Computed values

Mg2SeTe(11-20) surface (P3m1, no. 156), 8.8 Å film by HSE06 → theoretical band gap E_g 3.41 eV
CaGa3Ru2(1 1 0) surface (Cmcm, no. 63), 6.0 Å film by r2SCAN+SOC → theoretical band gap E_g 0.00 eV
CoRu3(10-10) surface (P6_3/mmc, no. 194), 13.7 Å film by PBEsol → theoretical band gap E_g 0.00 eV
LaAgZn2 (Pnma), (001) surface, 15.3 Å film by HISS → theoretical band gap E_g 0.00 eV
CaCl2SSr (P2/m, no. 10) by vdW-DF2 → theoretical band gap E_g 3.54 eV
MgZrPd2 (Fm-3m), (110) surface, 6.9 Å film by HSE06 → theoretical band gap E_g 0.00 eV
IrZn8(1 0 0) surface (I4/mmm, no. 139), 4.1 Å film by HISS → theoretical band gap E_g 0.00 eV
Cu2In2Sn (C2/c, no. 15) by HSEsol → theoretical band gap E_g 0.00 eV
AgBiSr2(1 1 0) surface (Fm-3m, no. 225), 14.0 Å film by optB86b-vdW → theoretical band gap E_g 0.00 eV
AlCuTe2 (Pm, no. 6), sheet, 3 layers by r2SCAN+D3(BJ)+SOC → theoretical band gap E_g 1.12 eV; vs measured: bulk AlCuTe2 (I-42d): band gap 2.06 eV
GaPd2Pt3(0 1 0) surface (C2/m, no. 12), 12.5 Å film by HISS → theoretical band gap E_g 0.00 eV
Rh4MnNiSe12 (P-1) by PBEsol → theoretical band gap E_g 0.00 eV
Rb2MgFeH6 (P-3m1), (11-20) surface, 11.9 Å film by HSE12s → theoretical band gap E_g 2.87 eV
Ca2Ga6Y, (10-10) film, about 13 Å thick ({11-20} on the underlying hexagonal axes) by TASK → theoretical band gap E_g 0.00 eV
Cs2InCrI6 (Fm-3m), (110) surface, 8.3 Å film by HSE06 (remark: not the ground state) → theoretical band gap E_g 1.86 eV
Pb5SSe2Te2(1 0 0) surface (Imm2, no. 44), 8.8 Å film by PBEsol → theoretical band gap E_g 0.57 eV
La2PPd6(0001) surface (R-3m, no. 166), 22.6 Å film by HISS → theoretical band gap E_g 0.00 eV
Sc4Rh2CuZn (R-3m) by r2SCAN+rVV10 → theoretical band gap E_g 0.00 eV
CsCl-type AlY(1 1 0) surface, 12.6 Å film by HSEsol → theoretical band gap E_g 0.00 eV
BeNaP(1 0 0) surface (P4/nmm, no. 129), 7.5 Å film by N12-SX → theoretical band gap E_g 1.97 eV
Cs2LiSb(0 1 0) surface (Cmcm, no. 63), 17.5 Å film by HISS → theoretical band gap E_g 0.83 eV
C3HfSi2 (Imm2, no. 44) by HISS → theoretical band gap E_g 1.61 eV
B2MoNi(0 1 0) surface (P2_1/m, no. 11), 9.1 Å film by PBEsol → theoretical band gap E_g 0.00 eV
Ba2PtSi(0 1 0) surface (Amm2, no. 38), 7.5 Å film by r2SCAN → theoretical band gap E_g 0.00 eV
F8Ge2Sn (C2/m, no. 12), sheet, 3 layers by r2SCAN+rVV10+SOC → theoretical band gap E_g 3.94 eV
SrCaO2 (P4/mmm), (110) surface, 12.4 Å film by HSE06 → theoretical band gap E_g 3.65 eV
Hf5N4 (I4/m) by HSEsol → theoretical band gap E_g 0.00 eV
Ti3Co5Al2 (P4/mmm) by PBEsol → theoretical band gap E_g 0.00 eV
Al6Ni(10-10) surface (R-3, no. 148), 10.5 Å film by HSE06 → theoretical band gap E_g 0.00 eV
Ge (I4/mmm) by mBJ → theoretical band gap E_g 0.32 eV
Ag5MgSr(1 0 0) surface (I-4m2, no. 119), 7.2 Å film by PBEsol → theoretical band gap E_g 0.00 eV
CaLaRh2Sn4 (P-1, no. 2) by r2SCAN → theoretical band gap E_g 0.00 eV